Computed values

compound, space group, system, lab value, functional, remark, magnetic moment [μB per atom]
Mn2AlB2 MAB phase, -, (001) in-plane biaxial strain of +3%, -, HSEsol, "doubtful: the run may have ended in a false, metastable or unconverged electronic or spin state", 0.31
tetragonal Co2Ni4In2BC, I4/mmm, with the lattice vectors of Ir2Ni4In2BC, -, optB88-vdW, -, 0.18
rhombohedral ZnMn4S2Te3, R3m, -, -, r2SCAN, -, 2.00
orthorhombic Gd3C, Immm, -, -, PBEsol, -, 5.69
NiSiO3, R-3, on the lattice of NiGeO3, -, HSE06, -, 0.40
orthorhombic Ni4Ag, Immm, -, -, r2SCAN, -, 0.54
orthorhombic Mg2MnHf3Ir6, Immm, -, -, r²SCAN+rVV10, -, 0.41
MnNi2Zn4, R-3m, -, -, r²SCAN+rVV10, -, 0.64
cubic Sr2ScRuO6, Fm-3m, -, -, HSE06, not the ground state, 0.30
rhombohedral MnIrBr6, R-3, -, -, HSE06, -, 0.12
MnCo2Ga3, P4/mmm, -1.2% biaxial strain in the (110) plane, -, r2SCAN, -, 0.42
cubic Ca2ZrFeO6, Fm-3m, with the lattice vectors of Ba2ZrFeO6, -, PBEsol, -, 0.20
cubic Fe3Ge, Fm-3m, -, saturation moment per atom 1.323 μB (saturation magnetisation), r2SCAN, doubtful, 1.80
cubic TiHfZn4, F-43m, with the lattice vectors of TiNbZn4, -, HSE12, -, 0.44
cubic CaFeO3, Pm-3m, on the lattice of SrFeO3, -, r2SCAN, -, 0.78
hexagonal FeIn, P6/mmm, -, -, AM05, -, 0.93
L12 FePd3, -, (110) in-plane biaxial strain of +1.5%, unstrained FePd3 (Pm-3m): saturation moment per atom 1.147 μB (experimental moment per unit cell), WC, -, 1.07
RuCoAl, Cmcm, +1.6% biaxial strain in the (001) plane, -, PBEsol, -, 0.67
tetragonal CoCu5, P4/mmm, +1.5% uniaxial deformation along [001], -, r2SCAN, -, 0.31
orthorhombic VMn2Cd, Cmmm, -, -, r2SCAN, doubtful, 1.23
cubic Co7Ag, Fm-3m, with the lattice vectors of Co7Cu, -, r2SCAN, -, 1.59
monoclinic CrWPt2, C2/m, -, -, HSE06, -, 0.73
cubic RuNiPt2, Fm-3m, -, -, PBEsol, -, 0.44
rhombohedral CsRb2CeCl6, R3, -, -, r2SCAN, -, 0.10
trigonal Sr2CoZnO2Se2, P3m1, -0.5% uniaxial deformation along [11-20], -, r2SCAN, not the ground state, 0.38
monoclinic Rh2Co3Ni, C2/m, +2% uniaxial deformation along [001], -, HSE06, -, 1.55
tetragonal Ti3PtCo2, P4/mmm, -, -, PBEsol+SOC, -, 0.16
orthorhombic NbMo2In9, Fmmm, -, -, HSE06, -, 0.16
trigonal SrCr2Sb2, P-3m1, -, -, LDA, -, 1.47
triclinic Cs3CuF6, P-1, at 6 GPa, -, PBEsol, -, 0.20
VPt3, Pm-3m, +1.5% uniaxial strain along [001], "unstrained VPt3 (Pm-3m): saturation moment per atom 0.025 μB (4.2 K, high-field magnetization to 150 kOe)", HSE06, doubtful, 0.33
wolframite-type NiMoO4, -, "+2.4% strain along [100], no Poisson relaxation", -, PBEsol, not the ground state, 0.33